| compound | symmetry | system | method | remark | result | experiment |
|---|---|---|---|---|---|---|
| In2Cd2Cu4Eu | P63/mmc, no. 194 | - | PBE+U | - | volume 20.9 Å³/atom | - |
| Mg2LiIr3In2 | P-4m2 | - | r2SCAN+rVV10 | - | density of states at the Fermi level 0.238 states/eV per atom | - |
| BaPbSn2O6 | P4/mmm | -2% uniaxial strain along [110] | DFT (PBE) | - | theoretical smallest direct gap 1.431 eV | - |
| 3R-MoS2 | R3m | +0.75% biaxial strain in the (0001) plane | DFT-LDA | - | theoretical smallest direct gap 1.735 eV | - |
| Y2SiGeO7 | Cm | - | GLLB-SC | - | mean electron mass 0.53 m_e | - |
| ReW7 | C2/m, no. 12 | - | SevenNet-0 (machine-learned potential) | - | energy of formation -0.03 eV/atom | - |
| Hf3SiO8 | Immm, no. 71 | - | r2SCAN meta-GGA | doubtful | volume 11.2 Å³/atom | - |
| zinc-blende cadmium(II) selenide | F-43m, no. 216 | +1% biaxial strain in the (001) plane | DFT (PBEsol) | - | mean electron mass 0.04 m_e | CdSe (F-43m): electron mass = 0.119 m_e (film, doped, 10.5 nm, 4.2 K, cyclotron resonance) |
| ZnCdSeTe | R3m, no. 160 | +0.5% uniaxial strain along [1-100] | DFT (PBEsol) | - | mean transverse strain -0.159 % | - |
| bcc elemental sodium | - | - | revPBE | - | theoretical band gap 0.00 eV | band gap = 0 eV (bcc, a metal, no gap) |
| BeZnSeTe | Pmm2 | - | HSE06 hybrid DFT | - | theoretical band gap 2.25 eV | - |
| vacancy-ordered double perovskite cesium chlorostannate | Fm-3m, no. 225 | - | DFT-LDA | - | volume 27.6 Å³/atom | volume = 30.97 Å³/atom (diffraction) |
| MoN (molybdenum mononitride) | P63/mmc, no. 194 | -0.8% biaxial strain in the (0001) plane | DFT (PBEsol) | - | density of states within about 0.2 eV of the Fermi level 0.378 states/eV per atom; energy relative to the unstrained cell 2.985 meV/atom; mean in-plane stress, positive in tension -6.188 GPa | - |
| OsO3 (osmium(VI) oxide) | Pm-3m, no. 221 | - | PET-OMAD-S (machine-learned potential) | - | lowest optical phonon at the zone centre (negative if imaginary) 323.7 cm⁻¹ | - |
| GaSb (gallium(III) antimonide) | R-3m, no. 166 | - | DFT (PBE) | doubtful: the k-mesh, or the interpolation on it, may be too coarse | volume 24.2 Å³/atom | - |
| tetragonal pentatantalum trisilicide | - | -3% biaxial strain in the (110) plane, other dimensions held | DFT (PBE) | - | mean distance to the nearest neighbour 2.519 Å; shortest distance from Ta to its first shell of neighbours 2.511 Å; longest distance from Ta to its first shell of neighbours 3.133 Å | - |
| TiTaGe2Si2 | C2 | - | r2SCAN meta-GGA | - | density of states within about 0.2 eV of the Fermi level 0.280 states/eV per atom | - |
| ZrHfS2Se2 | P-3m1, no. 164 | +1% biaxial strain in the (0001) plane | PBE+D3(BJ) | - | energy relative to the unstrained cell 2.016 meV/atom; mean in-plane stress, positive in tension 1.452 GPa | - |
| Ba2CeSnO6 | P4/mmm | - | DFT (PBEsol) | - | volume 15.7 Å³/atom | - |
| ordered Ge0.125Si0.875C | P3m1, no. 156 | +2% uniaxial strain along [0001] | PET-OMAD-S+D3(BJ) (machine-learned potential) | - | energy relative to the unstrained cell 6.527 meV/atom; uniaxial stress, positive in tension 9.927 GPa | - |
| Al2FeTbB3 | P63mc, no. 186 | - | DFT (PBE) | - | energy of formation 0.07 eV/atom | - |
| TiZr2HfO8 | P-42m, no. 111 | +1.5% uniaxial strain along [001], other dimensions held | DFT (PBEsol) | - | energy relative to the unstrained cell 2.637 meV/atom; uniaxial stress, positive in tension 5.613 GPa | - |
| TiHfPbMgO6 | Amm2, no. 38 | at 6 GPa | HSE06 hybrid DFT | - | theoretical smallest direct gap 4.040 eV | - |
| 4H-zinc monosulfide | - | - | PET-OMat-S (machine-learned potential) | - | volume 20.2 Å³/atom | volume = 19.81 Å³/atom (4-layer polytype, diffraction) |
| tetragonal strontium zirconium trioxide | - | - | DFT (PBEsol) | - | hole mass (harmonic mean over directions) 2.242 m_e | - |
| BiPb | Pm-3m, no. 221 | - | DFT (PBEsol) | - | density 11.45 g/cm³; mean distance to the nearest neighbour 3.397 Å; lattice constant a 3.923 Å; shortest distance from Pb to another atom 3.397 Å | - |
| Ni3CoSi8 | Pm-3m, no. 221 | -1% biaxial strain in the (111) plane | PET-OMat-S (machine-learned potential) | - | energy relative to the unstrained cell 1.782 meV/atom; mean in-plane stress, positive in tension -2.236 GPa | - |
| AlGa2N3 | P3m1, no. 156 | - | HSE06@PBE | - | theoretical band gap 3.41 eV | AlGa2N3 (alloy, P63mc): band gap = 4.09 eV (film, photoluminescence peak) |
| Na3PAs2I2 | Fmm2, no. 42 | - | DFT (PBEsol) | - | density 3.281 g/cm³; mean distance to the nearest neighbour 2.727 Å; lattice constant a 8.426 Å; lattice constant b 12.83 Å; lattice constant c 9.433 Å; mean distance from the I site to its 5 nearest neighbours 3.158 Å | - |
| ordered In0.5Ga0.5Se | P-6m2, no. 187 | -1.6% biaxial strain in the (0001) plane | PET-OMAD-S+D3(BJ) (machine-learned potential) | - | volume 24.6 Å³/atom | - |
| Zr10Al3Sb3 | P-62m | - | AM05 | - | density of states within about 0.4 eV of the Fermi level 0.641 states/eV per atom | - |
| Mg4CaBaAs4 | P2/m, no. 10 | -1.6% biaxial strain in the (001) plane | DFT (PBEsol) | - | volume 24.2 Å³/atom | - |